DFT results

| Compound | Space group | Case | Functional | Average volume per atom [A^3/atom] | observed |
|---|---|---|---|---|---|
| CoNi4Si10 | R-3m | -1.5% uniaxial strain along [0001] | SevenNet-0 (machine-learned potential) | 13.2 | - |
| Ga2LuAlO6 | R3 | - | SevenNet-l3i5 (machine-learned potential) | 10.4 | - |
| Ti5NiBSi2 | Amm2 | -1% biaxial strain in the (001) plane | DFT-PBEsol | 13.3 | - |
| Ge3SiO8 | Immm | - | SevenNet-0 (machine-learned potential) | 9.3 | - |
| Cd5HgSe6 | Cm | -2.4% uniaxial strain along [100] | DFT-PBEsol | 28.2 | - |
| Co3Fe2Pt3 | P-4m2 | - | PET-OMat-S (machine-learned potential) | 12.7 | - |
| Heusler GeMnNi2 | Fm-3m | at 5 GPa | DFT-PBEsol | 11.4 | - |
| periclase (MgO) | - | at 4.5 GPa | rigid-ion Morse (force field) | 9.3 | MgO (Fm-3m) at ambient pressure: volume = 9.34 Å³/atom (diffraction) |